monoclinic La₂Cu(SeO₃)₄ [P2₁/c, monoclinic] / r²SCAN+U / volume: 15.8 A^3/atom
monoclinic AuGeN [P2₁/m, monoclinic] / DFT (r2SCAN) / volume: 15.1 A^3/atom
trigonal MnOs₂O₆ [P3̄1m, trigonal] / r²SCAN+U / volume: 11.3 A^3/atom
monoclinic CrSi₃ [P2₁/m, monoclinic] / DFT (r2SCAN) / volume: 14.0 A^3/atom
orthorhombic PaBC [Cmcm, orthorhombic] / DFT (r2SCAN) / volume: 12.8 A^3/atom
monoclinic Ga₂IrO₅ [P2/m, monoclinic] / r²SCAN+rVV10 / volume: 11.1 A^3/atom
rock-salt MgPo / r²SCAN+rVV10 / volume: 28.4 A^3/atom
Y2TaPdS6 [P21/m] / r²SCAN+rVV10 / volume: 19.8 A^3/atom
tetragonal ordered CuIn₀.₅Ga₀.₅Se₂ [I4̄, tetragonal] / DFT (r2SCAN) / volume: 23.2 A^3/atom
monoclinic CuGeO₃ [P2₁/c, monoclinic] / r²SCAN+U / volume: 10.2 A^3/atom [measured: CuGeO3 (Pmma): volume = 11.98 Å³/atom (diffraction)]
NbRuIn2Sn3 [R3m] / DFT (r2SCAN) / volume: 22.6 A^3/atom
orthorhombic LiCoN [Pnma, orthorhombic] / DFT (r2SCAN) / volume: 10.1 A^3/atom
tetragonal Sc₂Ag₃Sb₃ [P4mm, tetragonal] / r²SCAN+rVV10 / volume: 22.6 A^3/atom
cubic Li₄NiCu₂₂ [F4̄3m, cubic] / DFT (r2SCAN) / volume: 11.5 A^3/atom
V4Mo2O13 [P1] / r²SCAN+U / volume: 12.4 A^3/atom
trigonal Mg₂Sc₂Se₅ [P3̄m1, trigonal] / r²SCAN+rVV10 / volume: 25.3 A^3/atom